DFT results

Formula & Space group & Method & Volume [Å³ per atom] & experiment \\
\hline
zinc-blende CdSe & F-43m & MACE-MPA-0 (machine-learned potential) & 30.3 & CdSe (P63mc): volume 28.05 Å³/atom (diffraction) \\
SnSi2Ge3C6 & Cm & GFN1-xTB (tight binding) & 12.1 & - \\
SbI3Cl2F6 & P-1 & PBE+D3(BJ) & 25.5 & - \\
Sn2SiGeO8 & Imm2 & PBE & 10.8 & - \\
Li2In5Ag & I4/mmm & r²SCAN & 21.4 & - \\
NiRu & P4/mmm & AM05 & 11.9 & - \\
ordered Hf0.5Ti0.5Br2.5Cl1.5 & P1 & PBE+D3(BJ) & 29.2 & - \\
ZrSeTe & P3m1 & LDA & 26.3 & - \\
1T-PtSe2 & P-3m1 & LDA & 19.2 & volume 20.18 Å³/atom (diffraction) \\
In3As2Sb & P3m1 & PBEsol & 30.4 & - \\
Al2GaPAs2 & P1 & PBEsol & 22.0 & - \\
Ge7C & P-43m & PBEsol & 20.0 & - \\
ordered Cd0.4Hg0.2Zn0.4S & Cm & PBE & 23.7 & - \\
diamond cubic Si & Fd-3m & LDA & 19.9 & volume 20.02 Å³/atom (diffraction) \\
Ta2BP & R-3m & SevenNet-0 (machine-learned potential) & 14.4 & - \\
Ir2Pd & I4/mmm & PBE & 14.8 & - \\
ordered HgSe0.8Te0.2 & I-4m2 & PBEsol+D3 & 29.9 & - \\
TaNbO5 & P2_1/m & MACE-MPA-0 (machine-learned potential) & 14.4 & - \\
NaLaHfZrO6 & Cm & SevenNet-0 (machine-learned potential) & 13.7 & - \\
Cd2HgZn2Te5 & Cm & PBE & 33.5 & - \\
MgAg & R-3m & LDA & 17.4 & MgAg (Pm-3m): volume 18.00 Å³/atom (diffraction) \\
beta-CuGaO2 & - & r²SCAN & 11.8 & volume 11.90 Å³/atom (293 K, diffraction) \\
AlNO4 & P21 & MACE-MPA-0 (machine-learned potential) & 11.7 & - \\
ordered Ta0.5Nb0.5Te4 & P422 & SevenNet-0 (machine-learned potential) & 30.6 & - \\